First-principles data

When Zr4Ni5Ag3Sn4 intermetallic [#215] is calculated with PBEsol, the volume is 16.6 Å³ per atom. We ran r²SCAN on W3C (tungsten carbide) [#62] and found that its volume is 13.0 Å³ per atom. We ran r2SCAN+D3(BJ) on N [#194] (remark: doubtful: two programs disagree under rev-vdW-DF2) and found that its volume is 20.1 Å³ per atom. When Co12PdRu3 intermetallic [#187] is calculated with MACE-MPA-0 (machine-learned potential), the volume is 11.9 Å³ per atom. When NiAg2Mn2O6 (nickel silver manganese oxide) [#146] (at 6 GPa) is calculated with PBEsol, the volume is 10.7 Å³ per atom. We ran EAM (force field) on Ta8Co3NiAl12 intermetallic [#166] (remark: doubtful: it relaxed to a cell whose proportions differ from the given one's by over 8%) and found that its volume is 16.0 Å³ per atom. We ran PBEsol on Zr2Ni12Si7 (zirconium nickel silicide) [#147] and found that its volume is 12.1 Å³ per atom. When La2CdPtO6 (lanthanum cadmium platinum oxide) [#148] (+1.2% [1-100] uniaxial strain) is calculated with PBEsol, the volume is 13.6 Å³ per atom. When Hf3Fe2Ni intermetallic [#139] (I4/mmm chemical order, 67% hetero-pairs) is calculated with PET-OMat-S (machine-learned potential), the volume is 15.6 Å³ per atom. When Ga2InPAs2 [#156] (biaxial ε∥ = +1.5%, (0001) plane) is calculated with HSE06, the volume is 24.4 Å³ per atom. When Ba2SrScO6 (barium strontium scandium oxide) [#225] (at 2 GPa) is calculated with OFR2, the volume is 16.2 Å³ per atom. We ran r²SCAN on K2In3 intermetallic [#139] and found that its volume is 35.8 Å³ per atom. When CdGeIn2O5 [P3m1] is calculated with rev-vdW-DF2, the volume is 13.6 Å³ per atom. When CeFeC2 (cerium iron carbide) [#9] is calculated with r²SCAN, the volume is 12.5 Å³ per atom. When Fe4Pt6CoNi intermetallic [#123] (at 2 GPa) is calculated with PBEsol, the volume is 13.1 Å³ per atom. We ran r²SCAN on NiNb2O6 [P-421m] and found that its volume is 11.3 Å³ per atom. As measured, NiNb2O6 (Pbcn) has a volume of 11.16 Å³/atom (diffraction).